Simulation summary

Hf2Ir2Co2InGa (P-4m2), P-4m2 order with 100% unlike pairs
functional: HLE17
N(E) within ~0.4 eV of EF: 0.334 states/eV per atom
spin polarization ratio near the Fermi energy: 71.95 %
largest atomic spin magnetic moment: 1.328 μ_B

Ti6IrPt (Pm-3)
functional: r²SCAN
mean atomic volume: 16 Å³/atom

Ba2Zn2Ge (#15)
functional: GGA-PBEsol
Poisson's ratio from the Hill-averaged bulk and shear moduli: 0.343
longitudinal sound speed in the polycrystalline material: 2.849 km s⁻¹
polycrystalline shear wave velocity: 1.394 km s⁻¹
elastic Debye temperature θD: 154.8 K

V4MnRu (#123)
functional: AM05
remark: doubtful: it includes the strain energy of another functional's geometry
formation energy from the elements: -0.3 eV per atom

W7Co6 (#166)
functional: HSE
computed band-gap energy: 0.0 eV

TlVF8 (#38), +1% uniaxial strain along [001]
functional: CHGNet 0.3.0+D3(BJ) (machine-learned potential)
mean atomic volume: 14 Å³/atom

FePdPtAu5 (#25)
functional: HISS
remark: not the ground state
N(E) within ~0.2 eV of EF: 0.216 states/eV per atom
spin polarization ratio near the Fermi energy: 7.81 %
largest atomic spin magnetic moment: 3.722 μ_B

NbPt2S4Se2 (#12)
functional: r²SCAN+D3(BJ)
mean atomic volume: 20 Å³/atom

CsBe4As3 (#123), -1.5% uniaxial strain along [001]
functional: HSE
computed band-gap energy: 1.2 eV

BaNiO2 (#63), +2.4% biaxial strain in the (100) plane, other dimensions held
functional: HSE
computed minimum direct band gap: 3.050 eV
mh* (harmonic average over directions): 1.902 m_0
mean in-plane stress σ∥ (positive = tensile): 4.298 GPa

Sn3S4Se2, ultrathin sheet
functional: HSE06@PBE
valence band maximum below the vacuum level: 6.7 eV

ScNiCuAl (P-3m1)
functional: SevenNet-0 (machine-learned potential)
Voigt–Reuss–Hill shear modulus: 34.41 GPa
VRH Young's modulus: 93.35 GPa
elastic modulus C11: 164.1 GPa
elastic modulus C12: 93.41 GPa
elastic modulus C13: 82.04 GPa
elastic modulus C33: 139.1 GPa

MnAlSbS (#160)
functional: PET-OMat-S (machine-learned potential)
remark: not the ground state
minimum optical phonon frequency ω_min at the Γ point (imaginary modes negative): 55.01 1/cm

Hf4Ni3Au (#6)
functional: HSE
formation energy from the elements: -0.5 eV per atom

Se (#20)
functional: PET-OMat-S+D3(BJ) (machine-learned potential)
remark: doubtful: it relaxed to a cell whose proportions differ from the given one's by over 8%
mean atomic volume: 27 Å³/atom
expt.: Se (P21/c): volume 30.13 Å³/atom (diffraction)

MnFeHfSn2 (I-4m2)
functional: PET-OMat-S (machine-learned potential)
remark: without LO-TO splitting
highest phonon wavenumber at q = 0 (without LO–TO splitting): 222 1/cm

ordered Cs0.5Rb0.5NaSe0.5S0.5 (#5)
functional: HSE
lattice parameter a: 9.712 Å
b-axis lattice constant: 15.78 Å
c-axis lattice parameter: 6.860 Å
crystal density: 3.350 g/cc
⟨dNN⟩: 3.099 Å

NaLuO2 (#141)
functional: MACE-MPA-0 (machine-learned potential)
formation energy from the elements: -3.0 eV per atom

In3PAsSb (#6)
functional: SCAN
remark: doubtful
k at 589 nm: 1.317

Pb2SiC (#160), at 1.5 GPa
functional: GGA-PBEsol
mean atomic volume: 21 Å³/atom

Co5Ni3 (#119)
functional: HSE
remark: doubtful: it includes the strain energy of another functional's geometry
formation energy from the elements: -0.1 eV per atom

C40 VSi2, +1% biaxial strain in the (11-20) plane
functional: GGA-PBEsol
mean atomic volume: 13 Å³/atom
expt.: unstrained VSi2 (P6422): volume 12.82 Å³/atom (diffraction)

Ba3MoO6 (C2/m), +2.25% shear strain between [100] and [010]
functional: HSE
effective mass of electrons: 0.80 m_0

CdI2-type VTe2, +1% uniaxial strain along [0001], other dimensions held
functional: rev-vdW-DF2
computed band-gap energy: 0.0 eV